Simulation summary

Formula & Space group & System & Method & Remark & Result & experiment \\
\hline
TiGeO4 & Cmmm, #65 & - & LDA & - & cell volume per atom 9.7 Å^3/atom & - \\
MgIrZn2 & I4/mmm, #139 & - & r2SCAN & - & cell volume per atom 14.3 Å^3/atom & - \\
Na2ScPS4 & P2/m, #10 & - & MACE-MPA-0 (machine-learned potential) & without LO-TO splitting & ω_max(Γ) 338 1/cm & - \\
YCuOTe & P4/nmm, #129 & - & vdW-DF2 & - & directional harmonic mean hole mass ⟨1/mh*⟩⁻¹ 0.518 m_e & - \\
Sc6As2PSe3 & C2/m & +2.4% uniaxial strain along [100] & HSE06 & - & computed band gap 0.00 eV & - \\
HfTi2Se6 & R-3 & - & rVV10 & - & N(E) within ~0.2 eV of EF 0.257 states/eV per atom; G_Hill 22.65 GPa; Young's modulus (Voigt–Reuss–Hill average) 56.45 GPa; elastic stiffness coefficient c11 108.3 GPa; elastic stiffness coefficient c12 26.07 GPa; elastic stiffness coefficient c13 15.02 GPa & - \\
Cs2NaAuO & P4/mmm & - & r2SCANh & - & computed band gap 1.60 eV & - \\
Sr2Ca & I4/mmm, #139 & - & LDA & - & Fermi-surface average of vF 2.328 10⁵ m/s & - \\
ordered In0.2Ga0.8P0.8Sb0.2 & Cm, #8 & - & r2SCAN+SOC & doubtful: it includes the strain energy of another functional's geometry & heat of formation -0.40 eV/atom & - \\
Pb3Mg2S3Se2 & R3m & - & PET-MAD-S 1.6 (machine-learned potential) & - & bulk modulus 58 GPa & - \\
ordered Mg0.75Zn0.25O & C2/m, #12 & +1.6% (010) biaxial strain, out-of-plane dimension fixed & PBEsol+D3(BJ) & - & computed band gap 3.03 eV & - \\
ordered SrSe0.25Te0.75 & Cmmm, #65 & - & r2SCAN & - & cell volume per atom 36.0 Å^3/atom & - \\
Mg3ZnSe2Te2 & Amm2 & - & r2SCAN & - & cell volume per atom 28.8 Å^3/atom & - \\
Nb2Pd & I4/mcm, #140 & -2.4% (001) biaxial strain, out-of-plane dimension fixed & PBEsol & - & computed band gap 0.00 eV & - \\
Tl2SnHg2Te4 & C2/m & - & PET-OMAD-S (machine-learned potential) & - & cell volume per atom 31.3 Å^3/atom & - \\
ordered Mg0.5Zn0.5Te & I-42d, #122 & - & PET-MAD-S 1.6+D3(BJ) (machine-learned potential) & - & direction-averaged lattice contribution to the thermal conductivity at 300 K 14.02 W/m-K; phonon thermal conductivity perpendicular to the c-axis at 300 K 14.02 W/m-K; lattice thermal conductivity parallel to c (300 K) 14.01 W/m-K; κl,avg (300 K, no isotope scattering) 14.59 W/m-K & - \\
Zr2CuP & Amm2, #38 & - & GAM & - & cell volume per atom 16.8 Å^3/atom & - \\
ordered Ga2GeTe0.5Se0.5 & I-4, #82 & - & HSE06 & - & density ρ 5.157 g/cm3; average nearest-neighbor distance 2.492 Å; lattice constant a 5.868 Å; unit-cell edge length c 11.80 Å; average distance between Te and its 4 nearest neighbours 2.718 Å; average distance between Se and its 4 nearest neighbours 2.598 Å & - \\
ordered CdSe0.25Te0.75 & P4/mmm, #123 & - & r2SCAN & - & heat of formation -0.44 eV/atom & - \\
ordered Cs0.75K0.25HO & P1, #1 & - & PBEsol & doubtful: it relaxed to a cell whose proportions differ from the given one's by over 8% & heat of formation -1.35 eV/atom & - \\
MgNb2O6 (magnesium niobate) & C2/m, #12 & - & HISS+SOC & - & cell volume per atom 12.2 Å^3/atom & MgNb2O6 (Pbcn): volume 11.31 Å³/atom (diffraction) \\
Y2PtZn & P4/mmm, #123 & - & MACE-MPA-0 (machine-learned potential) & without LO-TO splitting & ω_max(Γ) 147 1/cm & - \\
α-PbO2-type germania & Pbcn, #60 & +3% shear deformation between [010] and [100] & PBEsol & - & computed smallest valence-to-conduction band gap at the same k-point 1.887 eV & unstrained GeO2 (rutile, P42/mnm): band gap 4.68 eV (10 K, optical absorption) \\
SrV2PdO8 & P-3, #147 & - & vdW-DF-cx & - & heat of formation -2.23 eV/atom & - \\